First-principles data

DFT-PBE run on Sc4InAl2N7 (space group R3m) finished: lattice parameter a = 3.144 Å, lattice constant c = 53.37 Å
DFT-PBE run on hexagonal SrCaCu10 (space group P6/mmm) finished: lattice parameter a = 5.194 Å, lattice constant c = 8.108 Å
DFT-PBEsol run on rhombohedral InCu3O2 (space group R-3m) finished: lattice parameter a = 5.733 Å, lattice constant c = 9.730 Å, density = 6.069 g/cm^3, nearest-neighbor distance averaged over all atoms = 1.936 Å, separation of the closest pair of atoms = 1.832 Å
DFT-PBEsol run on rhombohedral ScInN2 (space group R-3m) finished: lattice parameter a = 3.248 Å, lattice constant c = 15.55 Å
DFT-PBE run on tetragonal Hf3ZrO8 (space group P-4m2), Ta substitutional on Zr (Ta_Zr), site fraction 1/4 finished: lattice parameter a = 3.596 Å, lattice constant c = 10.46 Å, avg. dopant–NN distance (4 neighbors) = 2.005 Å, volume change per atom = -0.278 %
DFT-PBEsol run on B1 InN finished: lattice parameter a = 4.650 Å, density = 8.509 g/cm^3, nearest-neighbor distance averaged over all atoms = 2.325 Å, separation of the closest pair of atoms = 2.325 Å [lab value: InN (wurtzite, P63mc): density = 6.88 g/cm³ (300 K)]
DFT (LDA) run on bridgmanite (MgSiO3) (space group Pnma) finished: lattice parameter a = 4.909 Å, unit-cell edge length b = 6.863 Å, lattice constant c = 4.748 Å, density = 4.169 g/cm^3, nearest-neighbor distance averaged over all atoms = 1.826 Å, separation of the closest pair of atoms = 1.778 Å [lab value: a = 4.944, b = 6.915, c = 4.79 Å (single crystal, 297 K, single-crystal X-ray diffraction, on the paper's own axes), density = 4.108 g/cm³ (orthorhombic perovskite)]
PBE+D3(BJ) run on trigonal Nb2W2S5Se3 (space group P3m1) finished: lattice parameter a = 3.268 Å, lattice constant c = 24.55 Å